First-principles data

Crystal & Space group & Case & Functional & Remark & net magnetic moment μ [Bohr magnetons per atom] & experiment \\
\hline
tetragonal TiNi$_{8}$ & I4/mmm & - & DFT (r2SCAN) & - & 0.39 & - \\
(010) monoclinic LiMnF$_{4}$ surface & P2$_{1}$/c & film thickness 11.6 Å & LDA+U & - & 0.67 & - \\
monoclinic CoNi$_{3}$ & C2/m & - & PBEsol+SOC & - & 0.87 & Co0.25Ni0.75 (alloy, fcc, Fm-3m): saturation moment per atom 0.876 μB (298 K) \\
(110) orthorhombic Fe$_{4}$PdNi$_{5}$ surface & Pmmm & film thickness 4.1 Å & hybrid DFT (HSE06) & - & 1.74 & - \\
tetragonal Cs$_{2}$NiBr$_{5}$ & I4mm & - & PBEsol+SOC & - & 0.12 & - \\
MnCo3B2 & Fmm2 & - & mBEEF & - & 1.06 & - \\
V2WFe4Ga & Pmmm & - & DFT (r2SCAN) & doubtful & 0.78 & - \\
(11$\bar{2}$0) hexagonal Co$_{4}$PtNi surface & P6/mmm & film thickness 6.0 Å & DFT (PBEsol) & - & 1.42 & - \\
monoclinic NbV$_{3}$O$_{8}$ & C2/m & - & DFT (PBEsol) & - & 0.19 & - \\
namansilite (NaMnSi$_{2}$O$_{6}$) & - & - & HISS & - & 0.40 & - \\
(110) tetragonal Ti$_{4}$VGa$_{5}$ surface & P4/mmm & film thickness 5.8 Å & DFT (PBEsol) & - & 0.05 & - \\
(100) tetragonal GdCr$_{2}$Si$_{2}$ surface & I4/mmm & film thickness 7.6 Å & DFT (PBEsol) & doubtful & 1.67 & - \\
tetragonal BaCuCrAs2 & I-4m2, No. 119 & - & DFT-LDA & - & 0.58 & - \\
(110) tetragonal Co$_{2}$ZnAl$_{3}$ surface & P4/mmm & film thickness 6.1 Å & r²SCAN+rVV10 & - & 0.33 & - \\
(11$\bar{2}$0) hexagonal Co$_{2}$PdNi surface & P$\bar{6}$m2 & film thickness 3.8 Å & DFT (r2SCAN) & - & 1.31 & - \\
V$_{2}$MoAu & - & (100) film, thickness ≈ 9 Å, indices referred to the ordered cell, Ag substituted for the outermost Au & DFT (PBEsol) & - & 0.25 & - \\
(100)-oriented tetragonal URh2Ge2 surface & P4/nmm, No. 129 & 6.2 Å film & r²SCAN+SOC & not the ground state & 0.58 & - \\
orthorhombic Co$_{3}$PdPtNi$_{3}$ & Fmmm & - & OFR2 & - & 1.06 & - \\
(10$\bar{1}$0) hexagonal La$_{2}$CrAl$_{3}$ surface & P6$_{3}$/mmc & film thickness 14.8 Å & hybrid DFT (HSE06) & - & 0.55 & - \\
tetragonal NiPt & I4$_{1}$/amd & - & hybrid DFT (HSE06) & - & 0.66 & Ni0.5Pt0.5 (alloy, Fm-3m): saturation moment per atom 0.22 μB (average moment per atom) \\
(110) cubic ScZrRuFe surface & F$\bar{4}$3m & film thickness 11.1 Å & vdW-DF-cx & - & 0.19 & - \\
hexagonal Ti$_{2}$Cu$_{3}$Al & P6$_{3}$/mmc & - & hybrid DFT (HSE06) & - & 0.55 & - \\
tetragonal Pd$_{4}$NiPt$_{4}$ & I4/mmm & - & DFT (r2SCAN) & - & 0.46 & - \\
(110) tetragonal Fe$_{4}$PtPd$_{2}$Ni$_{3}$ surface & P4mm & film thickness 7.4 Å & DFT (PBEsol) & - & 1.44 & - \\
(111) L12 VPd$_{3}$ surface & - & film thickness 11.1 Å & optB86b-vdW & - & 0.26 & - \\
(11$\bar{2}$0) rhombohedral La$_{2}$FePdO$_{6}$ surface & R$\bar{3}$ & film thickness 11.3 Å & DFT (r2SCAN) & not the ground state & 0.40 & - \\
(11$\bar{2}$0) rhombohedral Co$_{2}$PdNi$_{4}$ surface & R$\bar{3}$m & film thickness 3.8 Å & DFT (PBEsol) & - & 1.02 & - \\
cubic TiCoNiGa & F$\bar{4}$3m & - & DFT (r2SCAN) & - & 0.50 & - \\
orthorhombic ordered Zr$_{0.75}$Ti$_{0.25}$FeH & Fmm2 & - & DFT (r2SCAN) & doubtful & 0.35 & - \\
orthorhombic Co$_{4}$Ni & Immm & - & DFT-LDA & - & 1.46 & - \\
tetragonal MgMnSe$_{2}$ & P$\bar{4}$m2 & - & DFT (PBEsol) & - & 1.25 & - \\
PtAu$_{3}$ & - & (11-20) film, thickness ≈ 7 Å, indexed as {110} in the underlying cubic cell, Ni substituted for the outermost Au & DFT (r2SCAN) & - & 0.34 & - \\